Calculated properties

Calculations on the Zr-V compound Zr$_{4}$V$_{5}$ in I4/mmm with PET-OMat-S (machine-learned potential) yield a compression modulus of 106 GPa.
With HSE06+D3, we obtain for TeSO$_{4}$ in C2/c (pressure: 2 GPa) (remark: doubtful) an electron band mass of 1.44 mₑ.
With DFT (r2SCAN), we obtain for CdKGeO$_{3}$F in P-6m2 (in the unit cell of KSrGeO$_{3}$F) (remark: doubtful) a m$_{h}$* (harmonic average over directions) of 3.363 mₑ.
Calculations on the Fe-Co-Pt-Ru compound Fe$_{6}$CoPt$_{2}$Ru in P4mm with DFT (PBEsol) yield a calculated VBM–CBM gap of 0.00 eV.
With DFT (PBEsol), we obtain for Sr2CdZnO2Se2 in P3m1 (remark: without LO-TO splitting) a highest Γ-point phonon frequency of 572 cm-1.
Calculations on PdAu in R-3m (-3% biaxial strain in the (11-20) plane) with DFT (PBEsol) yield a volume per atom of 15.4 Å³ per atom.
Calculations on Ca$_{2}$HfO$_{4}$ (calcium hafnium oxide) in I4/mmm (pressure: 15 GPa) with hybrid DFT (HSE06) yield a compression modulus of 204 GPa.
Calculations on NiAs-type beryllium telluride in P6$_{3}$/mmc (pressure: 5 GPa) with WC yield a density of states within about 0.2 eV of the Fermi energy of 0.164 states/eV per atom and an average v$_{F}$ of 5.916 10⁵ m/s.
Calculations on CsCl-type iron monoaluminide with MS0 (remark: doubtful: the cells may be in different spin or electronic states, so their differences needn't come from the stated change) yield a density of states within about 0.2 eV of the Fermi energy of 1.060 states/eV per atom, an average v$_{F}$ of 3.202 10⁵ m/s, a spin polarisation in the vicinity of the Fermi level of -72.20 % and a maximum local spin moment of 0.606 Bohr magnetons. Experiment gives it an ordered moment of 0 μB (for Fe).
With DFT (PBEsol), we obtain for the Ir-Mg-Zn-Ti compound Ir$_{4}$MgZnTi$_{2}$ in I4/mmm a volume per atom of 14.2 Å³ per atom.
With DFT (r2SCAN), we obtain for Ti2NbMo5 in P4/mmm a density of states within about 0.4 eV of the Fermi energy of 0.964 states/eV per atom and an energy per atom referenced to the I4/mmm atomic arrangement of -2.356 meV per atom.
Calculations on the Ta-Au compound TaAu$_{5}$ in Cmmm with hybrid DFT (HSE06) yield a calculated VBM–CBM gap of 0.00 eV.
With r²SCAN+SOC, we obtain for Al$_{4}$CuPtCaSr in C2 (ordered Amm2 structure) a density of states within about 0.4 eV of the Fermi energy of 0.402 states/eV per atom.
With mBJ, we obtain for silicon dioxide (SiO$_{2}$) in Ama2 (pressure: 8 GPa) (remark: doubtful) a m$_{h}$* (harmonic average over directions) of 4.687 mₑ.
With hybrid DFT (HSE06), we obtain for the Pt-Co-Ni compound PtCo$_{4}$Ni$_{3}$ in Pmm2 (under biaxial strain of +2% in the (010) plane) (remark: doubtful: the cells may be in different spin or electronic states, so their differences needn't come from the stated change) a total magnetic moment per atom of 1.31 μB per atom.
Calculations on ordered Sn$_{0.5}$Ge$_{0.5}$ in P6$_{3}$mc with PET-OMAD-S (machine-learned potential) yield a ΔH$_{f}$ of 0.04 eV atom⁻¹.